Calculated properties

SrAgIn [Imm2, No. 44], -2.25% isotropic strain within the (001) plane
functional: DFT-r2SCAN
softest optical mode frequency at q = 0 (negative if unstable): 56.93 cm⁻¹

Cr2MoRh6Pt3 [C2/m, No. 12]
functional: GAM
net magnetic moment μ: 0.35 μB per atom

Pb2Sb2STe4 [R3m]
functional: DFT (LDA)
softest optical mode frequency at q = 0 (negative if unstable): 21.93 cm⁻¹

KBaBiWO6 [F-43m, No. 216]
functional: DFT-PBEsol
heat of formation: -2.19 eV atom⁻¹

Rb2NaCe3S6 [C2/m, No. 12]
functional: PBEsol+SOC
net magnetic moment μ: 0.24 μB per atom

Mg3Al [Fm-3m, No. 225]
functional: DFT-r2SCAN
calculated density: 2.025 g cm⁻³
mean distance to the closest neighbouring atom: 2.985 angstrom
a: 6.894 angstrom
average Mg-site bond length (8 nearest neighbors): 2.985 angstrom

KZn2BO3Cl2 [R32]
functional: DFT-HSE06
calculated E_gap: 5.59 eV
experimental value: optical gap 6.42 eV (UV absorption edge)

TiCoAgCu [P4mm, No. 99], external pressure of 8 GPa
functional: DFT (LDA)
DOS near E_F (about ±0.2 eV): 0.869 states/eV per atom
mean Fermi velocity ⟨v_F⟩: 2.296 10⁵ m/s

Pt3S4Te2 [C2/m, No. 12]
functional: HSE06+D3(BJ)
remark: doubtful: it relaxed to a cell whose proportions differ from the given one's by over 8%
calculated E_gap: 0.00 eV

LaNiCuSi2 [I-4m2, No. 119]
functional: r²SCAN+rVV10
DOS near E_F (about ±0.2 eV): 0.419 states/eV per atom

KSr2O6I [R-3, No. 148], +1.5% equibiaxial strain in (11-20), other strain components zero
functional: DFT-r2SCAN
remark: without LO-TO splitting
highest optical phonon frequency at Γ: 701 cm⁻¹

Hg6S2Te3Se [P1, No. 1]
functional: DFT-r2SCAN
softest optical mode frequency at q = 0 (negative if unstable): 19.31 cm⁻¹